Computed values

Formula, Space group, System, observed, Method, Remark, Mean atomic volume [Å³/atom]
hexagonal BiTeCl, "P6₃mc, hexagonal", +1.5% uniaxial strain along [0001], -, r²SCAN+D3(BJ), -, 33
rhombohedral ordered AlP₀.₂₅As₀.₇₅, "R3m, rhombohedral", -3% biaxial strain in the (0001) plane, -, PBEsol, -, 21
monoclinic ordered Hf₀.₅Zr₁.₅Cu, "P2/m, monoclinic", -, -, vdW-DF-cx, -, 19
orthorhombic intermetallic TiPtCuAl₃, "Amm2, orthorhombic", at 1.5 GPa, -, EAM (force field), doubtful: it relaxed to a cell whose proportions differ from the given one's by over 8%, 15
monoclinic CsH₂SbO₄, "P2₁, monoclinic", -, -, PBE, -, 19
cubic cesium platinum hydride (Cs₂PtH₆), "Fm3̄m, cubic", -, -, MACE-MPA-0 (machine-learned potential), -, 20
ScYAl2O6, P-3m1, -, -, PBE, -, 11
trigonal ScGaBN₃, "P3̄m1, trigonal", -, -, PBEsol, -, 11
trigonal HfNbCr₂Al₂C₂, "P3m1, trigonal", -, -, LDA, -, 13
wurtzite InP, -, -, InP (F-43m): volume = 25.03 Å³/atom (diffraction), GFN1-xTB (tight binding), -, 27
tetragonal ruthenium tungsten oxide (RuWO₅), "I4mm, tetragonal", -, -, SevenNet-0 (machine-learned potential), -, 18
tetragonal Li₂La₂Si₃O₁₀, "I4/mmm, tetragonal", -, -, PBEsol, -, 10
tetragonal Pb₂F₂ClBr, "P4mm, tetragonal", -3% uniaxial strain along [100], -, PBE, -, 22
trigonal strontium aluminum titanium oxide (SrAl₂TiO₆), "P3̄m1, trigonal", -, -, MACE-MPA-0 (machine-learned potential), -, 12
tetragonal lead zirconium niobium oxide (Pb₂ZrNbO₆), "P4mm, tetragonal", +1.2% biaxial strain in the (001) plane, -, r2SCAN, -, 14
monoclinic ordered GeS₀.₂₅Se₁.₇₅, "C2, monoclinic", +1% biaxial strain in the (010) plane, -, PET-OMat-S+D3(BJ) (machine-learned potential), doubtful: it relaxed to a cell whose proportions differ from the given one's by over 8%, 26
CuBS2, I-42d, -0.5% biaxial strain in the (001) plane, -, LDA, -, 13
tetragonal tin sulfide (SnS₂), "I4̄2d, tetragonal", -, -, PBE, -, 31
tetragonal ordered ZnS₀.₈Te₀.₂, "I4̄m2, tetragonal", -1.5% biaxial strain in the (001) plane, -, LDA, -, 20
orthorhombic intermetallic PtAgCuAl, "Pmmm, orthorhombic", -, -, PBEsol, -, 14
rhombohedral intermetallic Mo₃Fe₃Al₂, "R3̄m, rhombohedral", -, -, PBEsol, -, 13
tetragonal SrPd₂AsP, "I4mm, tetragonal", -, -, PET-MAD-S 1.6 (machine-learned potential), -, 19
W3MoSSe7, P3m1, -, -, LDA, -, 19
rhombohedral ordered Na₀.₅Li₀.₅NbO₃, "R3, rhombohedral", -, -, PBE, -, 12